Simulation summary

## hexagonal ordered InGa0.5Al0.5O3 (P-6m2, no. 187), -2% (11-20) biaxial strain
HSE06@PBE results
theoretical band gap: 3.6 eV

## tetragonal Mn-Cu-Zn-Al compound MnCuZnAl (P4mm, no. 99), +2.25% [100]/[001] shear strain
DFT (PBEsol) results
density of states within about 0.4 eV of the Fermi level: 0.458 states/eV per atom
spin polarisation near the Fermi level: -21.07 %
largest spin moment on one atom: 2.734 μB

## Nb2O5 (Pmm2), +0.5% biaxial strain in the (010) plane
DFT (PBEsol) results
lattice constant a: 3.827 Å
lattice constant b: 7.291 Å
lattice constant c: 6.215 Å
density: 5.091 g/cm³
mean distance to the nearest neighbour: 1.920 Å
shortest distance from Nb to its first shell of neighbours: 1.884 Å
experiment: unstrained Nb2O5 (phase not stated): density 4.7 g/cm³

## wolframite nickel tungstate
LDA+U results
remark: not the ground state
magnetic moment: 0.3 μB per atom

## cubic barium titanate (Pm-3m, no. 221)
DFT (PBE) results
volume: 13 Å³ per atom
experiment: volume 13.61 Å³/atom (diffraction)

## CaTiCo10 (P6/mmm)
r2SCAN meta-GGA results
remark: doubtful: it includes the strain energy of another functional's geometry
formation energy: 0.0 eV per atom

## trigonal InGaAlN3 (indium gallium aluminum nitride) (P3m1, no. 156)
GW (G0W0 from PBE) results
theoretical band gap: 1.5 eV

## orthorhombic ordered Hf0.5Zr0.5O2 (P21212, no. 18)
RPBE results
energy relative to the P4/nbm structure: -47.92 meV/atom

## rock-salt yttrium arsenide (Fm-3m, no. 225)
DFT (PBEsol) results
remark: without LO-TO splitting
highest zone-center phonon: 191 cm⁻¹

## rhombohedral ordered In0.5Ga0.5Se (R3m, no. 160)
DFT-LDA results
volume: 26 Å³ per atom

## rock-salt germanium selenide (Fm-3m, no. 225)
PW91 results
formation energy: -0.2 eV per atom
experiment: GeSe (Pnma): formation enthalpy -50.3 kJ/mol (298.15 K, fluorine combustion calorimetry)

## Sr2FeWO6 (P21/c)
PBE+U results
magnetic moment: 0.0 μB per atom

## monoclinic ordered Ba0.5Ca0.5Cd2Sb2 (P2/m, no. 10), uniaxially strained by +1.5% along [010]
DFT (PBE) results
longest distance from Ca to its first shell of neighbours: 3.408 Å
mean transverse strain: -0.423 %

## tetragonal CuSiP2 (I-42d, no. 122), -1.2% (001) biaxial strain
DFT (PBE) results
volume: 18 Å³ per atom

## tetragonal BaCoFeAs2 (barium cobalt iron arsenide) (I-4m2, no. 119), -2% (001) biaxial strain
MACE-MPA-0 (machine-learned potential) results
volume: 20 Å³ per atom

## HfSe2 (hafnium diselenide), two-dimensional (2D) nanosheet, under an in-plane biaxial strain of -0.5%
BLYP results
energy relative to the unstrained cell: 0.710 meV/atom
mean in-plane stress, positive in tension: -0.510 N/m

## trigonal ordered Ga0.5Al0.5P (P3m1, no. 156), uniaxially strained by +0.5% along [0001]
r2SCAN meta-GGA results
hole mass (harmonic mean over directions): 0.340 m_e
energy relative to the unstrained cell: 0.288 meV/atom
uniaxial stress, positive in tension: 0.897 GPa

## Ti (Im-3m)
RPBE results
density of states within about 0.2 eV of the Fermi level: 2.163 states/eV per atom
mean Fermi velocity: 3.098 10⁵ m/s

## MnIrGa2 (P4/mmm), +1% uniaxial strain along [100]
PET-OMat-S (machine-learned potential) results
energy relative to the unstrained cell: 0.680 meV/atom
uniaxial stress, positive in tension: 1.493 GPa

## orthorhombic lithium manganese(III) oxide, +1.5% (010) biaxial strain
LAK results
largest spin moment on one atom: 3.629 μB
experiment: unstrained LiMnO2 (Pmmn): ordered moment 3.69 μB (for Mn, 11 K, neutron powder diffraction)

## monoclinic ordered Ta0.25Nb0.75WMo (Cm, no. 8), uniaxially strained by +3% along [100]
DFT (PBE) results
lattice constant a: 9.386 Å
lattice constant b: 6.389 Å
lattice constant c: 7.118 Å
density: 13.02 g/cm³
mean distance to the nearest neighbour: 2.717 Å
shortest distance from Ta to its first shell of neighbours: 2.778 Å

## ZrPtSi (F-43m), on the lattice of TiPtSi
DFT (PBEsol) results
shear modulus (Hill average): 80.29 GPa
Young's modulus (Hill average): 218.8 GPa
elastic constant C11: 352.9 GPa
elastic constant C12: 221.6 GPa
elastic constant C44: 91.88 GPa

## TiO2 (Fm-3m), on the lattice of ZrO2
DFT (PBE) results
theoretical smallest direct gap: 1.495 eV
experiment: unstrained TiO2 (anatase, I41/amd): smallest direct gap 3.5 eV

## Si4C3Ge (P63mc), -3% uniaxial strain along [0001]
DFT (PBEsol) results
mean transverse strain: 0.414 %

## rhombohedral SnSb2O6 (R3, no. 146), ordering with R3 symmetry, 35% of pairs unlike
DFT (PBEsol) results
energy relative to the R3 order with 50% unlike pairs: -2.749 meV/atom

## tetragonal Sr2SnTiO6 (strontium tin titanium oxide) (P4/mmm, no. 123), 12 GPa
DFT-LDA results
volume: 12 Å³ per atom

## hexagonal diamond Si (P63/mmc), -0.5% biaxial strain in the (10-10) plane
LAK results
volume: 20 Å³ per atom
experiment: unstrained Si (Fd-3m): volume 20.02 Å³/atom (diffraction)

## Ga4PSb2As (Pm)
PBEsol+D3(BJ) results
formation energy: -0.2 eV per atom

## rhombohedral Li5F3Cl2 (R-3m, no. 166)
rev-vdW-DF2 results
hole mass (harmonic mean over directions): 0.863 m_e

## trigonal ordered In0.75Ga0.25Se (P3m1, no. 156), uniaxially strained by +0.5% along [0001]
PBE0@PBE results
theoretical band gap: 1.7 eV

## orthorhombic TaNb5As2P4 (Imm2, no. 44), +0.5% (001) biaxial strain
SevenNet-l3i5 (machine-learned potential) results
volume: 17 Å³ per atom

## stishovite (silica) (P42/mnm, no. 136)
GW (G0W0 from PBE) results
theoretical smallest direct gap: 7.903 eV
experiment: optical gap 8.75 eV (single crystal, 290 K, optical absorption threshold)